DFT results

## CdHgS2 in P3m1
PET-OMAD-S (machine-learned potential) results
volume: 25.0 Å^3/atom

## beta-quartz SiO2
PBEsol results
remark: doubtful
directional harmonic mean hole mass ⟨1/mh*⟩⁻¹: 2.957 m_e

## cubic CrN
r2SCAN results
remark: not the ground state
volume: 9.2 Å^3/atom
observed: volume 8.92 Å³/atom (diffraction)

## InGa3B2P6 in P3m1
PET-OMAD-S (machine-learned potential) results
K0: 91 GPa